Computed values

1. Y3InN4 in Pm-3m, cubic, on the lattice of Sc3InN4: LDA GH 177.8 GPa, Young's modulus (Voigt–Reuss–Hill average) 462.1 GPa, C11 798.5 GPa, C12 178.0 GPa, C44 120.2 GPa
2. ScAuCdAl in F-43m, cubic: PET-OMat-S (machine-learned potential) GH 18.80 GPa, Young's modulus (Voigt–Reuss–Hill average) 52.54 GPa, C11 90.25 GPa, C12 83.19 GPa, C44 47.07 GPa, isotropic Poisson ratio (VRH) 0.398
3. Fe5Co2Pd3 in P4/mmm, tetragonal: EAM (force field) GH 47.77 GPa, Young's modulus (Voigt–Reuss–Hill average) 130.8 GPa, C11 233.5 GPa, C12 119.1 GPa, C13 158.8 GPa, C33 171.3 GPa
4. indium monotelluride in C2/m, monoclinic: LDA GH 14.50 GPa, Young's modulus (Voigt–Reuss–Hill average) 37.28 GPa, relative energy E_rel (reference: R3m structure) 9.77 meV per atom, isotropic Poisson ratio (VRH) 0.286
5. In2AlAsSb2 in I-4m2, tetragonal: PET-MAD-S 1.6 (machine-learned potential) GH 22.89 GPa, Young's modulus (Voigt–Reuss–Hill average) 59.40 GPa, C11 83.31 GPa, C12 23.33 GPa, C13 39.51 GPa, C33 68.51 GPa
6. ordered In0.25Ga0.75As in P3m1, trigonal: r2SCAN GH 40.27 GPa, Young's modulus (Voigt–Reuss–Hill average) 100.6 GPa, C11 124.0 GPa, C12 42.59 GPa, C13 29.27 GPa
7. magnesium silicon nitride in R3m, rhombohedral: MACE-MPA-0 (machine-learned potential) GH 61.73 GPa, Young's modulus (Voigt–Reuss–Hill average) 161.6 GPa, C11 251.1 GPa, C12 83.62 GPa, C13 62.20 GPa, C33 361.5 GPa [measured: MgSiN2 (Pna21): shear modulus = 113 GPa (powder), Young's modulus = 281 GPa (ceramic)]
8. zinc-blende Si0.5Ge0.5: GFN1-xTB (tight binding) GH 39.23 GPa, Young's modulus (Voigt–Reuss–Hill average) 100.5 GPa, relative energy E_rel (reference: P3m1 structure) 1.37 meV per atom, isotropic Poisson ratio (VRH) 0.281, empirically predicted hardness HV 5.923 GPa